monoclinic ZrPtP2Cl2 (Pm, #6) ([100] axis strained uniaxially by +0.5%) was studied in PBE+D3(BJ), where its V/N equals 21 Å3/atom.

Within GGA-PBE, monoclinic NaAuBr3 (C2/m, #12) (remark: without LO-TO splitting) is found to have a highest Γ-point phonon frequency of 224 cm⁻¹.

Within GGA-PBE, trigonal Sc2TaNbN4 (P3m1, #156) (under an applied pressure of 5 GPa) is found to have a relative change in volume ΔV/V_0 of -1.825 %.

Measurements on unstrained PtAl2 (Fm-3m) find a volume of 17.20 Å³/atom (diffraction). fluorite-type platinum dialuminide (Fm-3m, #225) (+2% (001) biaxial strain) was studied in GGA-PBEsol, where its V/N equals 18 Å3/atom.

tetragonal Sc3In2N5 (I4/mmm, #139) ((001) biaxial strain, ε_∥ = +1.5%, ε_⊥ = 0) was studied in GGA-PBE, where its lowest optical phonon frequency at Γ (imaginary shown as negative) equals 92.96 cm⁻¹.

Within GGA-PBE, Sc3Mn3Sn2 (P-6m2) is found to have a density ρ of 5.881 g/cm3, a mean distance to the closest neighbouring atom of 2.930 Å, an a of 6.107 Å, a c-axis lattice parameter of 4.696 Å and an average of the 12 shortest interatomic distances from the Sc site of 2.994 Å.

trigonal YScGa2O6 (P-3m1, #164) (in the unit cell of YScAl2O6) was studied in r²SCAN, where its theoretical direct gap E_g,dir equals 4.013 eV.

rhombohedral ZnBi2GeO6 (R3, #146) was studied in GGA-PBE, where its electron effective mass equals 0.96 mₑ.

orthorhombic Sc2GeSi (Amm2, #38) was studied in GGA-PBEsol, where its V/N equals 18 Å3/atom.

TiVSi2 (Immm) (+1% uniaxial strain along [001]) was studied in MACE-MPA-0 (machine-learned potential), where its strain-induced change in total energy equals 0.576 meV/atom and its applied uniaxial stress (σ > 0 for tension) equals 1.318 GPa.

In experiments on WO3 (P21/c), the bulk modulus is 27 GPa. cubic tungsten(VI) oxide (WO3) (Pm-3m, #221) was studied in r²SCAN, where its compression modulus equals 256 GPa.

LiAgTe (F-43m) was studied in PBE+D3(BJ), where its V/N equals 23 Å3/atom.

tetragonal GeSi7 (I-42m, #121) was studied in GGA-PBEsol, where its hole effective mass (harmonic mean over directions) equals 0.201 mₑ.

monoclinic NbW7 (P2/m, #10) was studied in r²SCAN, where its theoretical bandgap energy equals 0.0 eV.

Within GGA-PBE, monoclinic Sn2PbSi5 (Pm, #6) (+3.6% (001) biaxial strain) is found to have an a of 6.192 Å, a b-axis lattice constant of 4.353 Å, a c-axis lattice parameter of 8.249 Å, a density ρ of 4.369 g/cm3, a mean distance to the closest neighbouring atom of 2.494 Å and a min. Pb–1NN distance of 2.700 Å.

Within revPBE, rhombohedral ZrGeN2 (R-3m, #166) is found to have a ΔE_f of -0.6 eV atom⁻¹.